Calculated properties

HfO4Si (F-43m)
functional: HSE06@PBE
theoretical lowest direct bandgap: 6.356 eV

ordered PbSe0.5Te0.5 (P4mm), -1% strain applied along the [001] axis
functional: HSE06@PBE
theoretical lowest direct bandgap: 0.578 eV
measured: unstrained PbSe0.5Te0.5 (alloy, Fm-3m): band gap = 0.3 eV (300 K, optical gap)

Mo2Se3Te (P3m1), -0.5% uniaxial strain along [11-20]
functional: GW (G₀W₀@LDA)
remark: doubtful
theoretical lowest direct bandgap: 1.278 eV
measured: Mo2Se3Te (alloy, P63/mmc): optical gap = 1.42 eV (1 layer, photoluminescence peak)

3C-CSi (F-43m), biaxial ε_∥ = -1%, (001) plane
functional: HSE06@PBE
theoretical lowest direct bandgap: 5.761 eV
measured: unstrained CSi (3C, F-43m): smallest direct gap = 6.0 eV (298 K)

ordered Ge0.5Si0.5O2 (P-421m), +1.5% axial strain along [001] at fixed cross-section
functional: HSE06@PBE
theoretical lowest direct bandgap: 4.656 eV

HfNiSi (F-43m), external pressure of 8 GPa
functional: GW (G₀W₀@PBE)
theoretical lowest direct bandgap: 1.838 eV

Cd3SeTe2 (Imm2)
functional: LAK
theoretical lowest direct bandgap: 1.332 eV

Al4P3As (P-4m2), +0.75% biaxial strain in the (001) plane
functional: GW (G₀W₀@PBEsol)
theoretical lowest direct bandgap: 2.095 eV